| crystal | symmetry | case | expt. | method | remark | result |
|---|---|---|---|---|---|---|
| Ge₃Si | #164 | +0.8% uniaxial strain along [0001] | - | RPBE | without LO-TO splitting | maximum zone-center phonon frequency (no LO-TO splitting) 369 cm^-1 |
| Sr₂ZrTiO₆ | #225 | +2% biaxial strain in the (111) plane, other dimensions held | - | PBEsol | - | electron band mass 0.59 m_e |
| AlGaO₃ | #155 | - | - | PBE | - | electron band mass 0.30 m_e |
| In₂GaAl₃N₆ | #157 | +1.2% uniaxial strain along [0001] | - | RPBE | - | electron band mass 0.18 m_e |
| CdZn₄Se₅ | #160 | -1% biaxial strain in the (0001) plane | - | Stillinger-Weber (force field) | - | elastic strain energy 1.827 meV atom⁻¹; average of the two in-plane principal stresses (tension taken as positive) -1.221 GPa |
| Li₂Mn₂CoO₈ | #12 | +2% biaxial strain in the (001) plane, other dimensions held | - | PBEsol | doubtful | magnetic moment 0.23 μB per atom |
| CaZrO3 | P3m1 | -2% biaxial strain in the (0001) plane | unstrained CaZrO3 (Pm-3m): volume 12.99 Å³/atom (diffraction) | rigid-ion Morse (force field) | - | volume 12.7 Å³ per atom |
| NbMoS₂Se₂ | #187 | +1.5% biaxial strain in the (0001) plane | - | PBE+D3(BJ) | - | N(E) within ~0.2 eV of E_F 0.503 states/eV per atom; elastic strain energy 6.117 meV atom⁻¹; average of the two in-plane principal stresses (tension taken as positive) 3.368 GPa |
| MnSbO₄ | #20 | - | - | PBE+U | - | magnetic moment 0.67 μB per atom |
| TiMoNi4 | F-43m | - | - | PET-OMat-S (machine-learned potential) | - | G_VRH 91.74 GPa; Young's modulus (Voigt–Reuss–Hill average) 238.2 GPa; C11 300.8 GPa; C12 144.8 GPa; C44 102.3 GPa; Hill-averaged Poisson ratio 0.298 |
| Ga₃P₂As | #156 | at 8 GPa | - | PET-MAD-S 1.6 (machine-learned potential) | - | volume 19.3 Å³ per atom |
| RuCoNiSi6 | P3m1 | -0.75% biaxial strain in the (0001) plane | - | MACE-MPA-0 (machine-learned potential) | - | volume 13.7 Å³ per atom |
| PbSnAs₂ | #160 | - | - | optB86b-vdW | - | volume 33.9 Å³ per atom |
| Hf₂NbN₃ | #164 | - | - | optB88-vdW | - | N(E) within ~0.2 eV of E_F 0.320 states/eV per atom |
| 8H-zinc sulphide | - | +1.5% uniaxial strain along [0001] | - | Stillinger-Weber (force field) | - | elastic strain energy 0.899 meV atom⁻¹; tension-positive uniaxial stress 0.950 GPa |
| TaNbSe3 | P21/m | at 2 GPa | - | LDA | - | N(E) within ~0.2 eV of E_F 0.434 states/eV per atom |